compound  symmetry  case  theory  remark  result  experiment
RbLi2YCl6  R-3  -  DFT (r2SCAN)  -  lattice constant a 6.564 Å; lattice constant c 23.58 Å  -
intermetallic V3W  P4/mmm, #123  -  DFT (r2SCAN)  -  lattice constant a 4.283 Å; lattice constant c 3.031 Å  -
In2Ga2AlN5 (indium gallium aluminum nitride)  Cm, #8  neutral interstitial N, simulation box of 30 atoms  hybrid DFT (HSE06)  -  calculated gap between filled and empty levels 0.597 eV; net spin moment of the cell 1 μB; largest spin moment on one atom 0.272 μB  -
intermetallic Ti2NbAl9  Immm, #71  -  DFT (PBEsol)  -  bulk modulus 119 GPa  -
intermetallic YNiAl3 (010) surface  Pnma, #62  6.0 Å thin film  rev-vdW-DF2  -  calculated band gap 0.00 eV  -
HfNbSnS6  P312  -  HSE06+D3(BJ)  -  calculated band gap 0.00 eV  -
Cs2K2Na4TeSe3  Pm  -  DFT (PBEsol)  -  volume 32.3 Å³ per atom  -
Hf3TiAs4 (hafnium titanium arsenide)  P3m1, #156  substitutional vanadium impurity at the Ti site, substituted fraction x = 1/4  DFT (r2SCAN)  -  substitution energy 1.03 eV  -
intermetallic YScRhPt  P4mm, #99  -  r²SCAN+SOC  doubtful  density of states within about 0.2 eV of the Fermi level 0.440 states/eV per atom; mean Fermi velocity 5.969 10⁵ m/s  -
intermetallic Fe4IrAl5  -  slab model of the (110) surface, thickness ~8 Å, Zn replacing the outermost Al atoms  DFT (r2SCAN)  doubtful  work function 4.62 eV  -
Ti3GeC  Cmcm, #63  -  SevenNet-l3i5 (machine-learned potential)  -  shear modulus (Hill average) 68.57 GPa; Young's modulus (Hill average) 178.6 GPa; Poisson's ratio (Hill average) 0.302; longitudinal speed of sound in a polycrystal 6.679 km/s; transverse speed of sound in a polycrystal 3.555 km/s; elastic Debye temperature 491.0 K  -
intermetallic Fe3Co4Al  P4/mmm, #123  substitutional Ga impurity at the Al site, substituted fraction x = 1/4  DFT (r2SCAN)  -  lattice constant a 4.013 Å; lattice constant c 5.683 Å; mean distance from the doped site to its 8 nearest neighbours 2.482 Å; change in volume per atom 0.065 %  -
intermetallic ScVFe2 (110) surface  P4/mmm, #123  8.2 Å thin film  DFT (PBEsol)  -  work function 4.11 eV  -
Sn8Ge4Pb3Si  Pm, #6  -  DFT (PBEsol)  -  density of states within about 0.4 eV of the Fermi level 0.160 states/eV per atom; energy of mixing from Sn2GeSi and Sn2GePb in the R-3m structure 3.427 meV/atom  -
tellurium dioxide (010) surface  Fdd2, #43  10.6 Å thin film  DFT (r2SCAN)  -  calculated smallest direct gap 3.876 eV  bulk TeO2 (alpha-TeO2 (paratellurite), P41212): smallest direct gap 3.79 eV (powder, diffuse reflectance spectroscopy)
intermetallic Pu2Pt2In (100) surface  P4/mbm, #127  7.6 Å thin film  DFT (PBEsol)  not the ground state  density of states within about 0.2 eV of the Fermi level 3.371 states/eV per atom; spin polarisation near the Fermi level 83.87 %; largest spin moment on one atom 5.051 μB  -